Benchmark for C14 Laves phase UNi2

### Lattice constant c
| source | value | notes |
|---|---|---|
| measured | 8.235 Å | C14 |
| measured | 8.228 Å | MgZn2 type, X-ray diffraction |
| measured | 8.253 Å | single crystal, single-crystal diffraction |
| GGA-PBEsol | 8.128 Å | calculated |

### Formation energy
| source | value | notes |
|---|---|---|
| measured | -113.7 kJ/mol, or -0.3927 eV/atom | formation enthalpy, 295 K, solution calorimetry in liquid aluminium |
| GGA-PBEsol | -0.22 eV/atom | calculated |
| r²SCAN | -0.235 eV/atom | calculated |
| GGA-PBE | -0.25 eV/atom | calculated |
| SevenNet-0 (machine-learned potential) | -0.27 eV/atom | calculated |

### Net moment
| source | value | notes |
|---|---|---|
| measured | 0.0433 μB | saturation moment per atom, hexagonal Laves |
| measured | 0.04 μB | saturation moment per atom, MgZn2 type, 4.2 K |
| r²SCAN | 0 μB/atom | calculated |
| GGA-PBE | 0.49 μB/atom | calculated |

### Volume
| source | value | notes |
|---|---|---|
| measured | 14.69 Å³/atom | diffraction |
| r²SCAN | 14.27 Å³/atom | calculated |
| GGA-PBEsol | 13.74 Å³/atom | calculated |
| SevenNet-0 (machine-learned potential) | 14.35 Å³/atom | calculated |
| GGA-PBE | 14.46 Å³/atom | calculated |

### Density
| source | value | notes |
|---|---|---|
| measured | 13.46 g/cm³ | C14 |
| GGA-PBE | 13.61 g/cm³ | calculated |
| r²SCAN | 13.78 g/cm³ | calculated |
| GGA-PBEsol | 14.32 g/cm³ | calculated |

### Band gap
| source | value | notes |
|---|---|---|
| measured | 0 eV | hexagonal Laves, a metal, no gap |
| GGA-PBE | 0.00 eV | calculated |
| r²SCAN | 0.00 eV | calculated |
| GGA-PBEsol | 0.00 eV | calculated |

### Lattice constant a
| source | value | notes |
|---|---|---|
| measured | 4.97 Å | MgZn2 type (C14) |
| GGA-PBEsol | 4.84 Å | calculated |